Simulation summary

| Compound | Space group | System | Functional | Mean atomic volume [Å^3/atom] | expt. |
|---|---|---|---|---|---|
| intermetallic RuAl2 | Fddd, #70 | - | DFT (r2SCAN) | 13.7 | - |
| Ta2O5 | Cmmm | +3% uniaxial strain along [100] | RPBE | 14.5 | unstrained Ta2O5 (Pmmm): volume = 12.73 Å³/atom (diffraction) |
| lead iron iodide Pb2FeI6 | Fm-3m, #225 | - | DFT (LDA) | 30.4 | - |
| sodium lanthanum titanium oxide NaLaTi2O6 | Fm-3m, #225 | at 12 GPa | DFT (r2SCAN) | 11.0 | - |
| InAl2Sb3 | P3m1 | - | SevenNet-l3i5 (machine-learned potential) | 32.3 | - |
| NaZnP | P4/nmm | - | DFT-PBEsol | 18.3 | - |
| hafnium germanide Hf2Ge | I4/mcm, #140 | - | MACE-MPA-0 (machine-learned potential) | 19.4 | - |
| protactinium nitride PaN | P63/mmc, #194 | - | rev-vdW-DF2 | 15.2 | - |
| BaGa2H2 | P-3m1 | -3% uniaxial strain along [0001] | vdW-DF-cx | 16.7 | unstrained BaGa2H2 (P-3m1): volume = 17.40 Å³/atom (diffraction) |
| titanium platinum silicide Ti3PtSi4 | Pm, #6 | ε_biax = +1% in the (001) plane | PET-OMAD-S (machine-learned potential) | 14.5 | - |
| zinc tin oxide ZnSnO2 | P4mm, #99 | - | DFT (LDA) | 16.0 | - |
| CuSbPCl | P3m1, #156 | ε_biax = -0.75% in the (0001) plane | PBE+D3(BJ) | 20.2 | - |